crystal & symmetry & case & functional & remark & result & experimental value \\
\hline
trigonal In$_{4}$Ga$_{4}$SSe$_{7}$ & P3m1 & +0.75% biaxial strain in the (0001) plane & r²SCAN+D3(BJ) & - & effective mass of electrons 0.16 m0 & - \\
orthorhombic Ta$_{3}$Nb$_{3}$Ga$_{2}$ & Pmm2 & on the lattice of Ta3Nb3Pb2 & GGA-PBEsol & - & avg. NN distance r$_{NN}$ 2.705 Å; mean distance d$_{avg}$ of the 12 nearest atoms from the Ga site 2.967 Å & - \\
WMoSe4 & P-6m2 & - & rVV10 & without LO-TO splitting & top zone-centre optical mode 330 cm⁻¹ & - \\
HfTiZr2O8 & I-42m & +0.75% biaxial strain in the (001) plane & GGA-PBEsol & - & E$_{strained}$ − E$_{unstrained}$ 1.912 meV atom⁻¹; average in-plane stress (tensile positive) 3.737 GPa & - \\
orthorhombic FeSn$_{2}$ (iron distannide) & Fmmm & - & GGA-PBE & - & volume per atom 19.1 Å^3/atom & FeSn2 (I4/mcm): volume = 18.97 Å³/atom (diffraction) \\
CoZnV2O7 & C2 & - & PBE+U & - & ΔE$_{f}$ -2.08 eV/atom & - \\
cubic WO$_{2}$ (tungsten dioxide) & Fm$\bar{3}$m & - & r²SCAN & - & density of states within about 0.2 eV of the Fermi energy 1.563 states/eV per atom; ⟨v$_{F}$⟩ 1.964 10⁵ m/s & - \\
cubic rubidium hexaiodoplatinate & - & +3% biaxial strain in the (001) plane & PET-MAD-S 1.6+D3(BJ) (machine-learned potential) & without LO-TO splitting & top zone-centre optical mode 186 cm⁻¹ & - \\
Sc2InGaAl2N6 & P1 & - & PW91 & doubtful: it includes the strain energy of another functional's geometry & ΔE$_{f}$ -0.91 eV/atom & - \\
CaPbHf2O6 & Amm2 & at 5 GPa & r²SCAN & - & lattice constant a 4.080 Å; b lattice parameter 7.984 Å; unit cell dimension c 8.031 Å; ρ$_{calc}$ 8.889 g/cc; avg. NN distance r$_{NN}$ 2.123 Å; shortest Hf–X distance (X in the first shell) 2.010 Å & - \\
BaAl2HfO6 & Imm2 & - & LDA & - & effective mass of electrons 1.35 m0 & - \\
orthorhombic Ba$_{2}$LaCu$_{2}$TlO$_{7}$ & Pmm2 & -0.5% uniaxial strain along [001] & r²SCAN & - & volume per atom 14.9 Å^3/atom & - \\
rhombohedral NaAuC$_{2}$N$_{2}$ & R$\bar{3}$ & - & HSE06@PBE & - & computed band gap E$_{g}$ 2.06 eV & - \\
NaPb3 & P4/mmm & -1.5% biaxial strain in the (110) plane & r²SCAN & doubtful & density of states within about 0.2 eV of the Fermi energy 0.484 states/eV per atom; ⟨v$_{F}$⟩ 5.902 10⁵ m/s; E$_{strained}$ − E$_{unstrained}$ 1.314 meV atom⁻¹ & - \\
rhombohedral In$_{3}$GaO$_{6}$ & R32 & - & rSCAN & - & effective mass of electrons 0.20 m0 & - \\
1T-hafnium diselenide & P$\bar{3}$m1 & - & LDA & - & volume per atom 23.3 Å^3/atom & - \\